{"formula": "HfNbCu", "sg": "P4/nmm", "xc": "r²SCAN", "computed E_g [eV]": 0.00}
{"formula": "AgSi₂₉N₄₀", "sg": "P1", "xc": "HSE06", "computed E_g [eV]": 0.95}
{"formula": "SnTe", "sg": "R3m", "xc": "HSE06", "computed E_g [eV]": 0.34, "experiment": "SnTe (Fm-3m): band gap 0.18 eV"}
{"formula": "BiScSe", "sg": "P4/nmm", "xc": "HSE06 with spin-orbit coupling", "computed E_g [eV]": 0.00}
{"formula": "Cd2SiS4", "sg": "I-42m", "xc": "HSE06", "computed E_g [eV]": 3.17}
{"formula": "Lu₂MnTiO₆", "sg": "P2₁/c", "xc": "HSE06", "computed E_g [eV]": 3.30}
{"formula": "Zr₄C₃N", "sg": "R3̄m", "xc": "OFR2", "computed E_g [eV]": 0.00}
{"formula": "Tl₅Pb", "sg": "Cmmm", "xc": "r²SCAN", "computed E_g [eV]": 0.00}
{"formula": "Sr2OCl2", "sg": "Ibam", "xc": "HSE06", "computed E_g [eV]": 4.96}
{"formula": "Fe₆Co", "sg": "R3̄m", "xc": "r²SCAN", "computed E_g [eV]": 0.00}
{"formula": "spinel CdAl₂S₄", "xc": "HSE06", "computed E_g [eV]": 3.54, "experiment": "CdAl2S4 (tetragonal, I-4): band gap 4.2 eV (approximate)"}
{"formula": "NH₄BAsO₄F", "sg": "Cc", "xc": "HSE06", "computed E_g [eV]": 6.85}
{"formula": "SrCu₃O₄", "sg": "Cmmm", "xc": "r²SCAN", "computed E_g [eV]": 0.65}
{"formula": "Li₂LaCu₄", "sg": "I4/mmm", "xc": "r²SCAN", "computed E_g [eV]": 0.00}
{"formula": "Al₂GeTe", "sg": "Pna2₁", "xc": "HSE06", "computed E_g [eV]": 1.65}
{"formula": "Na2GeSe3", "sg": "P21/c", "xc": "DD-r2SCANH with spin-orbit coupling", "computed E_g [eV]": 3.28, "experiment": "band gap 2.6 eV (absorption edge in optical transmission)"}
{"formula": "InGa4Sb5", "sg": "R3m", "xc": "HSE06", "computed E_g [eV]": 0.44}
{"formula": "Bi₁₆Ti₁₅WO₅₆", "sg": "P1̄", "xc": "r²SCAN", "computed E_g [eV]": 0.21}
{"formula": "InSbSe₃", "sg": "Pnma", "xc": "G0W0 with spin-orbit coupling", "computed E_g [eV]": 1.53, "experiment": "band gap 0.92 eV (optical measurement)"}
{"formula": "CsZr₂Sb₃O₁₂", "sg": "R3̄c", "xc": "r²SCAN", "computed E_g [eV]": 3.87}
{"formula": "rock-salt TaC", "sg": "Fm3̄m", "xc": "r²SCAN", "computed E_g [eV]": 0.00}
{"formula": "La", "sg": "Im3̄m", "xc": "r²SCAN", "computed E_g [eV]": 0.00, "experiment": "band gap 0 eV (γ, metallic, no gap)"}
{"formula": "BaEr2Te4", "sg": "Pnma", "xc": "HSE06", "remark": "4f levels left out", "computed E_g [eV]": 1.35}
{"formula": "Er₂Ti₂O₇ pyrochlore", "xc": "r2SCANh", "remark": "4f levels left out", "computed E_g [eV]": 4.19}
{"formula": "bixbyite In₂O₃", "sg": "Ia3̄", "xc": "r2SCAN+rVV10", "computed E_g [eV]": 1.64, "experiment": "optical gap 3.7 eV (roughly, the onset of strong absorption, above a weak onset, at an unstated temperature)"}
{"formula": "MgBe8Cd7Si16As32", "sg": "I-4", "xc": "r2SCANh", "computed E_g [eV]": 1.95}
{"formula": "Zn₁₆Si₈O₃₁Te", "sg": "P1", "xc": "r2SCANh", "computed E_g [eV]": 2.39}
{"formula": "Ag2InTe3", "sg": "Imm2", "xc": "r2SCAN+rVV10", "computed E_g [eV]": 0.00}
{"formula": "YSc3O6", "sg": "P21/m", "xc": "evGW0", "computed E_g [eV]": 5.22}
{"formula": "LiYI₄", "sg": "P2/c", "xc": "HSE06", "computed E_g [eV]": 3.95}
{"formula": "Ga7SbSe20", "sg": "Cm", "xc": "G0W0 with spin-orbit coupling", "computed E_g [eV]": 1.62}
{"formula": "MgCN₂", "sg": "R3̄m", "case": "start: r²SCAN", "xc": "GW (G₀W₀@r2SCAN)", "computed E_g [eV]": 6.75}